DFT results

When Ga7Pt3 (Im-3m) is calculated with r²SCAN, the theoretical band gap is 0.0 eV. We ran HSE on Mo2VO6 (P4_2/mnm) and found that its theoretical band gap is 0.8 eV. When AgZn2AlSe4 (I-42m) is calculated with DD-RSH-CAM with spin-orbit coupling, the theoretical band gap is 2.7 eV. When Tl3P11 (Cm) is calculated with r²SCAN, the theoretical band gap is 0.5 eV. When Na2MgZr(PO4)2(SO4) (Cc) is calculated with HSE, the theoretical band gap is 5.8 eV. When MnCa3O4 (C2/m) is calculated with r2SCAN+U, the theoretical band gap is 3.5 eV. When Al3CaLiN4 (I4_1/a) is calculated with r²SCAN, the theoretical band gap is 3.6 eV. When Rb2WO4 (C2/m) is calculated with HSE, the theoretical band gap is 6.1 eV. When ZrCuKS3 (Cmcm) is calculated with HSE, the theoretical band gap is 1.5 eV. As measured, ZrCuKS3 (Cmcm) has an optical gap of 1.4 eV (at an unstated temperature, by diffuse reflectance, on a powder). We ran HSE on cobaltite (cobalt arsenic sulfide) and found that its theoretical band gap is 1.8 eV. Experimentally, it has a band gap of 0.6 eV (cobaltite, 298 K). We ran TASK on Na2CeO3 (sodium cerate) (C2/c) and found that its theoretical band gap is 2.9 eV. We ran HSE on HfGeO4 (hafnium germanate) (I4_1/a) and found that its theoretical band gap is 6.2 eV. When Sc5CuS8 (F-43m) is calculated with DD-r2SCANH with spin-orbit coupling, the theoretical band gap is 2.1 eV. We ran r²SCAN on AlMn6LuGe5 (P6mm) and found that its theoretical band gap is 0.0 eV. We ran DD-RSH-CAM with spin-orbit coupling on CdMgTe2 (P-4m2) and found that its theoretical band gap is 2.6 eV. When CuRbO (I4/mmm) is calculated with r2SCAN+U+rVV10, the theoretical band gap is 1.9 eV. When InAgBa2O4 (P4/mmm) is calculated with HSE, the theoretical band gap is 2.5 eV. When FePt5Ga2 (Cmmm) is calculated with r²SCAN, the theoretical band gap is 0.0 eV. We ran HSE on GaAl2P3 (Cc) and found that its theoretical band gap is 2.3 eV. We ran DD-RSH-CAM with spin-orbit coupling on AgGaTe2 (I-42d) and found that its theoretical band gap is 1.2 eV. Experiment gives it a band gap of 1.32 eV. We ran G0W0 with spin-orbit coupling on rock-salt calcium telluride (Fm-3m) and found that its theoretical band gap is 2.9 eV. In experiments on it, the optical gap is 4.1 eV. When BiAlTeCl4 (I-4) is calculated with HSE, the theoretical band gap is 2.8 eV. We ran an optimally tuned hybrid with spin-orbit coupling on Mg2HgZnSe4 (I-42m) and found that its theoretical band gap is 2.7 eV. When AlFe5Si4 (P4/mmm) is calculated with r²SCAN, the theoretical band gap is 0.0 eV. We ran HSE on Ba3Ir2O9 (R-3c) and found that its theoretical band gap is 2.4 eV. When AlGaO3 (Pna2_1) is calculated with DD-RSH-CAM with spin-orbit coupling, the theoretical band gap is 7.2 eV. When AlGaO3 (alloy, R-3c) is measured, the band gap is 6.45 eV (film, XPS energy-loss onset). When GaSiO3 (P-31m) is calculated with evGW0, the theoretical band gap is 6.7 eV. We ran r²SCAN on Nb2ScC3 (Pnma) and found that its theoretical band gap is 0.0 eV. We ran HSE on BaBS3 (Pnnm) and found that its theoretical band gap is 3.5 eV. When CoC4N2H4Cl2 (Cmmm) is calculated with HSE, the theoretical band gap is 3.0 eV. When LaWN3 (R3m) is calculated with HSE, the theoretical band gap is 1.4 eV. In experiments on LaWN3 (R3c), the band gap is 1.2 eV (powder). When 2H-calcium digermanide is calculated with r²SCAN, the theoretical band gap is 0.0 eV.